Calculated properties

Crystal  Symmetry  Method  Volume per atom [Å3/atom]  measured
La5V2O12  C2/m  HSE06  15  -
TiCrC₂  #194  PBEsol  9  -
Li₄Fe₃GaO₈  #166  r2SCAN  9  -
YCuTe₂  #10  r2SCAN  28  -
Ag₃Cu₃P₂S₈  #1  r2SCAN  19  -
Na₃OBr  #221  r2SCAN  19  -
YFe  #166  r2SCAN  24  -
SrBi₆V₄O₂₀  #2  HSE06  15  -
Li₅SbO₅  #12  r2SCAN  10  volume = 9.64 Å³/atom (diffraction)
NbNiAl  #38  r2SCAN  14  -
Mn6Si2B  P-62m  PBEsol  10  -
Rb₂PbO₂  #2  r2SCAN+rVV10  24  -